Computed values

Compound; Symmetry; System; Method; Volume [Å³ per atom]; measured
stannite Cu₂HgSiTe₄; -; -; r2SCAN+rVV10; 27.5; -
monazite-type YPO₄; -; -; r2SCAN; 11.3; YPO4 (I41/amd): volume = 11.94 Å³/atom (diffraction)
hexagonal TbPdAl; -; -; r2SCAN; 19.8; -
NaNb3O8; Ibam; -; r2SCAN; 11.2; volume = 11.08 Å³/atom (diffraction)
NH6AsO4; I-42d; -; HSE06; 9.7; volume = 9.53 Å³/atom (diffraction)
Ba3PtZn2; Pnma; -; r2SCAN; 33.9; -
MgZnS₂; I4̄2d, no. 122; -; r2SCAN; 21.1; -
Ti₂VO₄; C2/m, no. 12; -; r2SCAN+U; 11.2; -
Ag2ZnSnSeS3; Cm; -; r2SCAN+rVV10; 23.3; -
Ba₅O₄; I4/m, no. 87; -; r2SCAN; 24.3; -
LiSn3Se4; I4/mmm; -; r2SCAN+rVV10; 24.5; -
Cu16Al32F; Fmmm; no spin; r2SCAN; 14.4; -
CaPdF₄; I4/mcm, no. 140; -; r2SCAN+rVV10; 13.2; -
La₈Hf₁₅MoIr₁₆; P4̄m2, no. 115; no spin; r2SCAN; 22.2; -
Cs₃ReN₃; P2₁/c, no. 14; -; r2SCAN; 25.2; -
Sr₇GeNb₁₆O₃₂; Cm, no. 8; -; r2SCANh; 13.2; -
Zn₄Se₃S; P4̄3m, no. 215; -; r2SCAN+rVV10; 21.6; -
Nb₃Te₄Se₂; C2/m, no. 12; -; r2SCAN+rVV10; 25.2; -
PtSnS; P2₁3, no. 198; -; r2SCAN+rVV10; 19.3; -
Tb₃Pt₂Si₃; Cmcm, no. 63; -; r2SCAN; 19.7; -
Ga₇AlP₈; F4̄3m, no. 216; -; r2SCAN; 20.3; -
Bi₃SbTe₆; R3m, no. 160; -; r2SCAN+rVV10; 34.5; -
CsAlTiO4; Imm2; -; r2SCAN; 18.4; -
LuAl₇Ta₁₆O₄₈; Fmmm, no. 69; -; r2SCAN; 10.9; -
TaSn₂; Fddd, no. 70; -; PBEsol; 21.9; volume = 22.04 Å³/atom (diffraction)
Ta4W2Mo3; I4/mmm; -; r2SCAN; 16.6; -
mullite-type Bi₂Al₄O₉; -; -; r2SCAN; 11.9; volume = 11.91 Å³/atom (300 K, diffraction)
Th₂Fe₂Ge₂N; C2/m, no. 12; -; r2SCAN; 17.8; -
Zr₂CTe; P6₃/mmc, no. 194; -; r2SCAN; 18.2; -
Mg₁₈Hg₁₇GeS₃₆; C2, no. 5; -; r2SCANh; 24.2; -
Ag8CdZn15Ga8S32; I-4; -; r2SCANh; 20.7; -
TaGe₃₂Si₃₁; P4̄3m, no. 215; -; r2SCAN; 21.5; -